Simulation summary

Formula  Symmetry  System  experiment  Functional  Remark  Result
PbMg2SeTe2  P3m1, no. 156  2 GPa  -  DFT-PBEsol  -  mean atomic volume 32.6 Å³/atom
Ca5P8  C2/m, no. 12  +2% biaxial strain in (001), no Poisson relaxation  -  DFT-PBEsol  -  direction-averaged hole mass mh (harmonic mean) 0.629 m_e; E_strained − E_unstrained 7.007 meV atom⁻¹; average in-plane stress (tensile positive) 2.555 GPa
TiRh  P4/mmm  +3% uniaxial strain along [001]  -  hybrid DFT (HSE06)  -  average Fermi velocity 5.667 10⁵ m/s
C12H8N2Te4  P-1  +2% biaxial strain in the (001) plane, other dimensions held  -  MS0  -  calculated energy gap 0.00 eV
BaTi2O5  Pnma, no. 62  uniaxially strained by +1.6% along [010]  BaTi2O5 (C2): optical gap = 3.4 eV (roughly, at an unstated temperature, from the optical absorption edge, on a single crystal)  hybrid DFT (HSE06)  -  calculated energy gap 4.41 eV
Al2SiO  I-42d  -  -  TPSS  doubtful: it includes the strain energy of another functional's geometry  formation energy per atom -0.92 eV per atom
GaP5  C2/c, no. 15  6 GPa  -  rev-vdW-DF2  -  theoretical density 3.955 g/cm3; average nearest-neighbor distance 2.316 Å; P-site bond distance averaged over the first neighbor shell 2.935 Å
MgCdRh8Zn4Sn2  I4/mmm  -  -  hybrid DFT (HSE06)  -  DOS near EF (about ±0.4 eV) 0.268 states/eV per atom
Ag2SiTe3  Cm  +4.5% shear strain between [100] and [010]  -  hybrid DFT (HSE06)  -  calculated energy gap 0.00 eV
Sr3Sc2O5Te  P4/mmm, no. 123  -  -  SevenNet-l3i5 (machine-learned potential)  -  mean atomic volume 17.9 Å³/atom
Ga7P3As4  R3m, no. 160  -  -  MACE-MPA-0 (machine-learned potential)  without LO-TO splitting  ω_max(Γ) 353 1/cm
TiPt2S3Se3  P3m1, no. 156  -  -  DFT (r2SCAN)  -  DOS near EF (about ±0.2 eV) 0.098 states/eV per atom
Mn2Zr2CGe2  I4/mmm, no. 139  -  -  SevenNet-l3i5 (machine-learned potential)  -  mean atomic volume 15.0 Å³/atom
layered LiNbO2  -  uniaxially strained by -3.6% along [11-20]  unstrained LiNbO2 (P63/mmc): volume = 9.66 Å³/atom (diffraction)  DFT-PBEsol  -  mean atomic volume 9.2 Å³/atom
LiNO3  R-3c  +1.5% uniaxial strain along [1-100]  -  DFT-PBEsol  -  E_strained − E_unstrained 0.377 meV atom⁻¹; tension-positive uniaxial stress 1.314 GPa
SrMg2Sb2O8  R-3, no. 148  (0001) in-plane biaxial strain of +0.75%  -  hybrid DFT (HSE06)  -  calculated lowest direct band-gap energy E_dir 3.833 eV; direction-averaged hole mass mh (harmonic mean) 2.739 m_e; E_strained − E_unstrained 0.775 meV atom⁻¹; average in-plane stress (tensile positive) 1.296 GPa